Calculated properties

- CuPt-ordered InGaP2 (R3m), (11-20) surface, 8.0 Å film: HSE06@PBE electron affinity 3.7 eV
- ordered In<sub>0.5</sub>Ga<sub>0.5</sub>Se<sub>0.5</sub>Te<sub>0.5</sub> (P3m1, no. 156): r²SCAN+D3(BJ) (remark: doubtful: it includes the strain energy of another functional's geometry) formation energy from the elements -0.5 eV atom⁻¹
- Ge: DFT (PBEsol) bulk modulus 68 GPa [measured: bulk modulus = 77 GPa (diamond cubic)]
- ordered BaPd<sub>2</sub>PSb<sub>0.5</sub>As<sub>0.5</sub> (I4mm, no. 107): DFT (PBE) formation energy referenced to the P4mm phases of BaPd<sub>2</sub>PAs and BaPd<sub>2</sub>PSb 7.928 meV/atom
- zinc phosphide ZnP<sub>2</sub>, slab cut parallel to the (001) plane, about 14 Å thick, with As for the outermost P: DFT (PBEsol) electron affinity 3.5 eV
- L11 NiCu (R-3m): DFT (PBE) theoretical band gap 0.0 eV
- GeSb<sub>2</sub>S<sub>4</sub> (R3m, no. 160), substitutional Pb on the Sb site (site 1 of 2), 1 in 8: rev-vdW-DF2 unit-cell parameter a 3.862 Å, unit-cell parameter c 37.68 Å, average nearest-neighbor distance at the 6-coordinate dopant site 2.905 Å, change in cell volume per atom -0.099 %
- Ga<sub>2</sub>Al<sub>2</sub>N<sub>3</sub>P (P3m1, no. 156), (11-20) face, 6.6 Å film: DFT (PBE) surface energy σ 0.8 J m⁻²